First-principles data

A 2D sheet of WSSe (R3m, no. 160) (1 layer thick) was studied in HSE06, where its calculated electronic band gap equals 2.39 eV. In the lab, WSSe (R3m) shows an optical gap of 1.84 eV (film, 1 layer, photoluminescence band centre).